First-principles data

Compound; Symmetry; Case; Functional; Remark; Volume [Å³/atom]; observed
PtCu; Pm-3m; -; PET-MAD-S 1.6 (machine-learned potential); -; 13.5; -
SnSi3O6; R-3; -; r²SCAN+rVV10; -; 12.8; -
Ag8Cu; C2/m; +4.5% biaxial strain in the (100) plane; EAM (force field); -; 17.3; -
L12 USn3; -; -; HSE; "not the ground state; doubtful"; 25.9; volume 24.38 Å³/atom (diffraction)
Zn3SeTe2; C222; -; Stillinger-Weber (force field); doubtful: it relaxed to a cell whose proportions differ from the given one's by over 8%; 24.8; -
La3RuSn; Pm-3m; -; GGA-PBEsol; -; 30.9; -
V4Cu5O12; C2/c; -; r²SCAN; -; 10.4; -
Y2TaNbO8; P2; -; SevenNet-0 (machine-learned potential); -; 12.7; -
PdS; P63/mmc; -; LDA; -; 15.4; PdS (P42/m): volume 17.07 Å³/atom (diffraction)
CBr2OS; P21/c; -; HSE06+D3(BJ); -; 24.1; -
Ir4Rh5Ni; P4/mmm; -0.5% uniaxial strain along [001]; r²SCAN; -; 13.6; -
GdAgGe; P63/mmc; -; PET-OMat-S (machine-learned potential); -; 22.1; GdAgGe (P-62m): volume 20.92 Å³/atom (diffraction)
Al4Zr2C5; R-3m; -1.5% biaxial strain in the (10-10) plane; MACE-MPA-0 (machine-learned potential); -; 11.9; unstrained Al4Zr2C5 (R3m): volume 11.86 Å³/atom (diffraction)
ZrNi2In5; I4/mmm; -; AM05; -; 18.3; -
Bi2Se2Te; R3m; -; CHGNet 0.3.0+D3(BJ) (machine-learned potential); doubtful: it relaxed to a cell whose proportions differ from the given one's by over 8%; 29.5; Bi2Se2Te (R-3m): volume 29.43 Å³/atom (diffraction)
Ti2NbMo3; R-3m; -; HSE; -; 17.0; -
SrMg2P2O8; R3m; -; HSE; -; 11.2; -
Ta3Ge; I-4; +1.5% biaxial strain in the (001) plane; PET-OMAD-S (machine-learned potential); -; 17.3; -
TiCrP; P-62m; +2.4% biaxial strain in the (0001) plane; r²SCAN; -; 13.0; unstrained TiCrP (P-62m): volume 12.96 Å³/atom (diffraction)
BeHg3Te4; I-42m; -; r²SCAN; -; 31.7; -
B8 BaO; -; -; LDA; -; 19.6; -
HfAgGe2; P4/nmm; -; LDA; -; 16.8; -
RhAuCu4; Pmmm; -; PET-OMAD-S (machine-learned potential); -; 12.7; -
Ni12AlP3; P4/mmm; -; SevenNet-0 (machine-learned potential); -; 10.6; -
K3AuS2; R32; -; r²SCAN; -; 39.9; -
Ca2CuF8; C2/m; -; GGA-PBEsol; -; 12.9; -
In3TiCu2O6; C2/m; -; r²SCAN; -; 14.1; -
TlInCl6; C2; -2.4% biaxial strain in the (001) plane; PET-OMat-S+D3(BJ) (machine-learned potential); -; 26.6; -
AgAu2Pb; Cmc21; -; GGA-PBEsol; -; 20.0; -
MnAuNiAl; Pmmm; -; GGA-PBEsol; not the ground state; 13.3; -
NbAs; I41md; -1.5% uniaxial strain along [110]; GGA-PBEsol; -; 17.0; unstrained NbAs (I41md): volume 17.39 Å³/atom (diffraction)
RuCoSi4; R-3m; at 5 GPa; GGA-PBEsol; -; 13.3; -